Calculated properties

According to DFT (r2SCAN), PtCuAsSe$_{2}$ in Cmc2$_{1}$, orthorhombic has a nearest-neighbour bond length d(Cu–Se) of 2.36 Å, a nearest-neighbour bond length d(As–Se) of 2.43 Å and a nearest-neighbour bond length d(Pt–As) of 2.49 Å.
According to DFT (r2SCAN), Mn$_{2}$AgS$_{4}$ in Fd-3m, cubic has an unscreened intraband plasma energy of 2.21 eV, a lowest bulk plasmon energy of 19.38 eV, a solar absorptance of an opaque sample of 61 %, a fraction of daylight transmitted by a 10-nm-thick film of 48 % and an absorptive part ε$_{2}$ of the interband dielectric function averaged from 800 to 2500 nm of 14.
According to DFT (r2SCAN), AlBiSr$_{2}$S$_{5}$ in Cmc2$_{1}$, orthorhombic has an electron effective mass for density of states calculations of 2.5 m₀, an effective density of states in the conduction band at 300 K of 9.9e+19 cm⁻³, a CB1–CB2 separation of 0.00 eV, an effective mass of a hole (m*$_{h}$) of 1.2 m₀, a hole DOS effective mass of 2.2 m₀ and a N$_{V}$ (300 K) of 8.2e+19 cm⁻³.
According to DFT (r2SCAN), Ti6AgSn in P-6m2 has a maximum spin moment within an atomic sphere of 1.12 μ_B.
According to r2SCAN+rVV10, AuCa$_{2}$As in Amm2, orthorhombic (remark: metallic, and in good metals electrons carry most of the heat) has a B/G ratio of 2.04, a compressional wave velocity of 3.98 km/s, a transverse acoustic velocity of 2.16 km/s, an average acoustic velocity of 2.41 km/s, a Debye temperature θ$_{D}$ of 248 K and a minimal lattice thermal conductivity (k$_{min}$) of 0.55 W/mK.
According to r2SCAN+rVV10, AlIrBa$_{2}$ in R3m, rhombohedral has an aluminum electric field gradient (V$_{zz}$) of 3.39 ×10²¹ V/m², a quadrupole asymmetry parameter for aluminum of 0.00, an Al NQCC (absolute value) of 12.0 MHz and a highest ν$_{NQR}$(Al) of 3.60 MHz.
According to DFT (r2SCAN), Sc2AgAu in P4/mmm has a scandium 3d occupation number per atom of 1.9, a DOS-weighted average of E − E$_{F}$ over occupied Sc 3d states of -2.11 eV, a silver 4d occupation number per atom of 9.7, a DOS-weighted average of E − E$_{F}$ over occupied Ag 4d states of -5.31 eV, a gold 5d occupation number per atom of 9.6 and a DOS-weighted average of E − E$_{F}$ over occupied Au 5d states of -5.26 eV.
According to r2SCAN+U, In2UBr4Cl2 in C2/m has a hole mass 3° off [10−1] of 3.0 m₀, an effective mass of holes at 28° to the ab-plane normal of 5.2 m₀ and a m$_{h}$* along b of 6.5 m₀.
According to DFT (r2SCAN), ZnPt$_{3}$La$_{2}$P$_{4}$ in P-4m2, tetragonal has a colour parameter L* of 72, an a* value of 1, a b* (CIELAB color) of -1 and a metric chroma C*$_{ab}$ of 2.
At the DFT (r2SCAN) level, C15b-type InCu$_{4}$Yb shows a mean atomic volume of 15.3 Å^3/atom. Experimentally, it has a volume of 15.28 Å³/atom (diffraction).
At the DFT (r2SCAN) level, Sc4Ni2RhIn in R-3m shows a real permittivity ε′ at 633 nm of 0.59 and an imaginary part of the dielectric constant at a wavelength of 633 nm of 12.
According to r2SCAN shifted to the HSE06 gap, Np$_{2}$SrBaO$_{6}$ in Cmmm, orthorhombic has a long-wavelength index of refraction of 2.01, an ε$_{∞}$ of 4.04, a RI at 589 nm of 2.06, a Δn (long-wavelength limit) of 0.042, a birefringence at 589 nm of 0.056 and a V$_{d}$ of 25.